DFT results

Ir5Pd [Pm], at 4 GPa by r2SCAN -> DOS within ~0.2 eV of E_F 1.252 states/eV per atom
TiCo2NiSi5 [#156] by HSE06 -> DOS within ~0.2 eV of E_F 0.265 states/eV per atom
FeCo5Al4 [#123], under 10 GPa pressure by PBEsol -> DOS within ~0.2 eV of E_F 0.458 states/eV per atom, spin polarisation near the Fermi level 4.18 %, largest on-site spin moment 2.708 Bohr magnetons, magneto-crystalline anisotropy energy per atom (positive values indicate an easy axis) 0.015 meV atom⁻¹, volumetric magnetocrystalline anisotropy K_mc (positive for easy axis, negative for easy plane) 0.222 MJ/m³, local orbital moment on the most magnetic species 0.047 Bohr magnetons
SrTi2ZrO6 [#123] by TPSS -> DOS within ~0.2 eV of E_F 0.491 states/eV per atom
Sn3Si2 [Imma] by r2SCAN -> DOS within ~0.2 eV of E_F 0.034 states/eV per atom
bcc Co by rSCAN -> DOS within ~0.2 eV of E_F 0.977 states/eV per atom, mean magnitude of the group velocity on the Fermi surface 4.804 10⁵ m/s, spin polarisation near the Fermi level -72.86 %, largest on-site spin moment 1.959 Bohr magnetons; vs experiment: Co (Im-3m): ordered moment 1.7 μB (film, for Co)
SbSeO [I4/mmm], on the lattice of SbSO by SCAN -> DOS within ~0.2 eV of E_F 0.098 states/eV per atom
Cr2B [#140] by LDA -> DOS within ~0.2 eV of E_F 0.891 states/eV per atom
GaB4P5 [#160], biaxially strained by -0.5% in the (0001) plane by PBEsol -> DOS within ~0.2 eV of E_F 0.112 states/eV per atom, energy difference ΔE with respect to the unstrained lattice 0.609 meV atom⁻¹, ⟨σ_∥⟩ (tension positive) -1.581 GPa
Sc3CoGa3Ge2 [#189] by r2SCAN -> DOS within ~0.2 eV of E_F 0.284 states/eV per atom, G_VRH 76.34 GPa, Young's modulus (Voigt–Reuss–Hill average) 184.9 GPa, elastic stiffness constant C11 189.2 GPa, elastic stiffness constant C12 58.83 GPa, elastic stiffness constant C13 64.57 GPa
PtNb2S4Se2 [C2/m], +2.4% biaxial strain in the (010) plane, other dimensions held by rVV10 -> DOS within ~0.2 eV of E_F 0.191 states/eV per atom, energy difference ΔE with respect to the unstrained lattice 8.292 meV atom⁻¹, ⟨σ_∥⟩ (tension positive) 2.463 GPa
Fe5Pt2 [#12] by PBEsol -> DOS within ~0.2 eV of E_F 0.853 states/eV per atom, spin polarisation near the Fermi level -32.65 %, largest on-site spin moment 2.743 Bohr magnetons